Computed values

Q: What does r2SCAN give for orthorhombic Al7Ag5Ca (Imm2)?
A: The formation energy is -0.1 eV per atom.

Q: What does r2SCAN+rVV10 give for Na4GeTe4 (P-421c)?
A: The formation energy is -0.8 eV per atom.

Task: estimate the r2SCAN result for hexagonal Pb3Zr6C4 (P-6m2).
Answer: formation energy -0.8 eV per atom

Task: estimate the r2SCAN+U result for PtTi11O24 (Pmm2).
Answer: formation energy -3.1 eV per atom

Task: estimate the r2SCAN result for TaCoAs (Pnma).
Answer: formation energy -0.4 eV per atom

Q: What does HSE06 give for triclinic Sn14RhMg8BiO40 (P1)?
A: The formation energy is -1.8 eV per atom.

Q: What does r2SCAN+rVV10 give for cubic VInF3 (Pm-3m)?
A: The formation energy is -2.6 eV per atom.

Task: estimate the r2SCAN result for orthorhombic SnBa3Ge3Se (Pnma).
Answer: formation energy -1.1 eV per atom

Task: estimate the r2SCAN+rVV10 result for monoclinic Al3Li3K6Sb2As4 (C2/c).
Answer: formation energy -0.7 eV per atom

Q: What does r2SCAN give for NiCuZn2 (I4/mmm)?
A: The formation energy is -0.2 eV per atom.

Task: estimate the r2SCAN result for monoclinic Ti11NiO24 (C2/m).
Answer: formation energy -3.1 eV per atom

Q: What does r2SCAN+rVV10 give for hexagonal CaLiAs (P-62m)?
A: The formation energy is -1.2 eV per atom.

Task: estimate the r2SCAN result for rhombohedral Rh3NiSi4 (R3).
Answer: formation energy -0.7 eV per atom

Q: What does r2SCAN give for MgNb2O6 (P-3)?
A: The formation energy is -2.9 eV per atom.
Measurements on MgNb2O6 (Pbcn) find a formation enthalpy of -2576 kJ/mol, or -2.966 eV/atom (powder, DSC heat of reaction of MgO with Nb2O5).

Task: estimate the r2SCAN+rVV10 result for Cs3K3Ba4Ta2O12 (C2/m).
Answer: formation energy -2.6 eV per atom

Task: estimate the r2SCAN result for cubic potassium niobium oxide (Pm-3m).
Answer: formation energy -2.8 eV per atom
Measurements on KNbO3 (orthorhombic perovskite, Amm2) find a formation enthalpy of -2.769 eV/atom (powder, 298 K, oxide melt solution calorimetry with thermochemical cycle).